DFT results

LuInF6 [#225] by PBE0 => theoretical E_g 8.72 eV
RbCr2SbTe2 [#187] by DFT (r2SCAN) => μ_0M (r2SCAN) 0.00 T
Ba2AuSb [Fm-3m] by r2SCAN+rVV10 => volumetric mass density 7.15 g/cm^3, energy above the convex hull of competing phases 13 meV atom⁻¹, cohesive energy E_c 3.87 eV/atom
Li8Fe3Pd9 [#166] by DFT (r2SCAN) => formation energy from the elements -0.31 eV/atom
Mg3CoO4 [#139] by r2SCAN+U => V/N 9.4 Å3/atom
Mn2Rh4PbGe [P4/nmm] by DFT (r2SCAN) => formation energy from the elements -0.43 eV/atom
Au2ReBr6 [#2] by r2SCAN+rVV10 => theoretical E_g 1.10 eV
Ac2AlSn [#225] by DFT (r2SCAN) => volumetric mass density 7.49 g/cm^3, cohesive energy E_c 3.92 eV/atom, total DOS at the Fermi energy 0.519 per eV per atom
LaScSe3 [Pnma] by DFT (PBE) => volumetric mass density 5.36 g/cm^3, energy above the convex hull of competing phases -11 meV atom⁻¹, cohesive energy E_c 5.13 eV/atom
Zr2Cu [I4/mmm] by DFT (r2SCAN) => theoretical E_g 0.00 eV [experiment: band gap = 0 eV (a metal, no gap)]
Ba4MnO5 [#63] by r2SCAN+U => V/N 19.3 Å3/atom
vacancy-ordered double perovskite rubidium hexachlorostannate [#225] by HSEsol => theoretical direct band gap 3.97 eV, volumetric mass density 3.23 g/cm^3, energy above the convex hull of competing phases -132 meV atom⁻¹ [experiment: optical gap = 4.42 eV (powder, diffuse reflectance)]
arsenic (As) [#10] by DFT (PBEsol) => formation energy from the elements 0.01 eV/atom [experiment: As (yellow): formation enthalpy = 14.6 kJ/mol (relative to grey arsenic)]
dibarium ferrite (Ba2Fe2O5) [#15] by r2SCAN+rVV10 => V/N 14.2 Å3/atom
BaRuO4 [#4] by DFT (r2SCAN) => formation energy from the elements -1.81 eV/atom
Cs2NaAgCl6 [#225] by hybrid DFT (HSE06) => theoretical direct band gap 1.29 eV, volumetric mass density 3.42 g/cm^3
Hf3Ni3Sb4 [#38] by r2SCAN+rVV10 => magnetic moment 0.00 Bohr magnetons per atom
NiThO3 [#221] by r2SCAN+U+rVV10 fit to orders, Monte Carlo => T_N from exchange constants fitted to spin-configuration energies 676 K
Cs2NaCeF6 [P-3m1] by r2SCAN+U => theoretical E_g 2.26 eV
LiCdF3 [#161] by DFT (r2SCAN) => volumetric mass density 5.09 g/cm^3, energy above the convex hull of competing phases 46 meV atom⁻¹, cohesive energy E_c 3.78 eV/atom
Rb2CuPdCl6 [#4] by r2SCAN+rVV10 => theoretical E_g 0.51 eV
GdNiGa [#189] by DFT (r2SCAN) => magnetic moment 2.48 Bohr magnetons per atom
BaZnF4 [Cmc21] by hybrid DFT (HSE06) => theoretical E_g 7.16 eV
CoTcCl6 [#148] by r2SCAN+U => theoretical direct band gap 2.09 eV